Computed values

rhombohedral ordered Mg0.5Zn0.5Si0.5Ge0.5O3 [R3, rhombohedral], (0001) in-plane biaxial strain of -1.5% by DFT-PBE -> strain along the (0001) plane normal 0.819 %
vacancy-ordered double perovskite cesium tin(IV) chloride [Fm-3m, cubic] by HSE06@PBE -> calculated band gap 4.03 eV [measured: band gap 3.9 eV (vacancy-ordered double perovskite)]
lutetium lanthanum telluride (LuLaTe6), two-dimensional crystal, isotropic in-plane strain of -2.4% by DFT-r2SCAN -> calculated band gap 0.00 eV
β-HGaO2 [Pmn2_1, orthorhombic], (001) in-plane biaxial strain of -1% by DFT-r2SCAN -> atomic volume 7.8 Å^3/atom [measured: unstrained HGaO2 (Pnma): volume 8.19 Å³/atom (diffraction)]
orthorhombic HInO2 [Pmn2_1, orthorhombic], (001) in-plane biaxial strain of -1.2% by DFT-PBE -> average electron effective mass 0.23 m0
trigonal Al3P2As [P3m1, trigonal] by GW (G₀W₀@PBE) -> calculated band gap 1.99 eV
FeRhPtAl [Pmmm], at 4.5 GPa by PET-OMat-S (machine-learned potential) -> atomic volume 13.7 Å^3/atom
tetragonal ordered Zr0.5Ti0.5N [P4/mmm, tetragonal], +3% uniaxial strain parallel to [001] by DFT-PBE -> average transverse strain -0.511 %